Computed values

Task: estimate the DFT (r2SCAN) result for TcLa16O16Se3S8 (Cm, #8).
Answer: net magnetization 0.00 μB/atom

Task: estimate the PBE0 result for VAg3La2Ca3F18 (Pm, #6).
Answer: calculated E_g^dir 4.52 eV, mass density 4.83 g/cm³ and formation energy with respect to competing phases 67 meV atom⁻¹

Task: estimate the DFT (r2SCAN) result for ordered Cd0.2Zn0.8Te (P3m1, #156).
Answer: mass density 5.63 g/cm³, formation energy with respect to competing phases 19 meV atom⁻¹ and atomization energy per atom 2.38 eV/atom

Experiment gives InY2 (P63/mmc) a volume of 28.26 Å³/atom (diffraction).
Q: What does DFT (r2SCAN) give for InY2 (P63/mmc, #194)?
A: The mean atomic volume is 28.4 Å^3/atom.

Measurements on HfO2 (phase not stated) find a formation enthalpy of -271 kcal/mol, or -3.92 eV/atom (298 K).
Task: estimate the B3LYP result for rutile HfO2.
Answer: heat of formation -3.80 eV/atom

Q: What does r²SCAN+rVV10 give for ScAl3N4 (Amm2)?
A: The mean atomic volume is 11.4 Å^3/atom.

Q: What does DFT-PBEsol give for Al6Co5(100) (Immm, #71) (without spin polarization)?
A: The surface energy per unit area is 2.26 J/m2.

Q: What does hybrid DFT (HSE06) give for Ti4Sb2O11 (C2/c)?
A: The calculated E_g^dir is 3.52 eV.

Q: What does r²SCAN+U give for Sr15Cu8PdO24 (C2)?
A: The heat of formation is -2.23 eV/atom.

Q: What does DFT (r2SCAN) give for SnPd2BaSb (P21/m, #11)?
A: The mass density is 8.05 g/cm³, the formation energy with respect to competing phases is -11 meV atom⁻¹, the atomization energy per atom is 4.04 eV/atom and the density of states at the Fermi level is 0.51 per eV per atom.

Q: What does DFT (r2SCAN) give for NiNb2Si2(311) (C2/m, #12) (without spin polarization)?
A: The WF is 4.26 eV.

Task: estimate the DFT (r2SCAN) result for GeW6O18 (Amm2, #38).
Answer: net magnetization 0.00 μB/atom

Task: estimate the DFT (r2SCAN) result for Hf2AsP (P63/mmc).
Answer: net magnetization 0.00 μB/atom

Task: estimate the r²SCAN+U, scaled to measurement result for schafarzikite-type ZnSb2O4.
Answer: Mn²⁺ emission energy (r2SCAN+U) 1.64 eV

Q: What does DFT (r2SCAN) give for Ra3Y(BO3)3 (R-3)?
A: The mean atomic volume is 15.3 Å^3/atom.

Task: estimate the DFT (r2SCAN) result for MoV7Ag8F48 (P-1, #2).
Answer: largest site-resolved magnetic moment 0.40 μB, magnetization 0.01 T and FM stabilisation energy against the most favourable competing order 5 meV per magnetic atom

Task: estimate the DFT (r2SCAN) result for TlLa3(110) (Pm-3m, #221).
Answer: WF 2.80 eV

Q: What does r²SCAN+rVV10 give for chalcopyrite CuBSe2?
A: The calculated electronic band gap is 1.65 eV.

Task: estimate the DFT (r2SCAN) result for Au2Pd5Th (I4/mmm, #139).
Answer: mean atomic volume 17.3 Å^3/atom

Task: estimate the DFT (r2SCAN) result for a dilute V solute in Ti8C2N3 (C2/m).
Answer: heat of solution of vanadium on the titanium sublattice 0.41 eV, solution energy of V on the Ti site at saturation 0.43 eV and ΔV per V-for-Ti substitution -2.8 Å^3

Q: What does DFT (r2SCAN) give for LuYO4 (Cm, #8)?
A: The ion-clamped dielectric constant (r²SCAN) is 3.92.

Q: What does DFT (r2SCAN) give for Al3NiTi2(110) (P4/mmm, #123) (without spin polarization)?
A: The WF is 4.31 eV.

Measurements on LaTaO4 (Cmc21) find a volume of 13.70 Å³/atom (diffraction).
Task: estimate the r²SCAN+rVV10 result for LaTaO4 (P2/c).
Answer: mean atomic volume 13.7 Å^3/atom

Task: estimate the r²SCAN+rVV10 result for TlAlTe2 (I4/mcm).
Answer: modulus of elasticity in shear 17 GPa and Young's modulus 43 GPa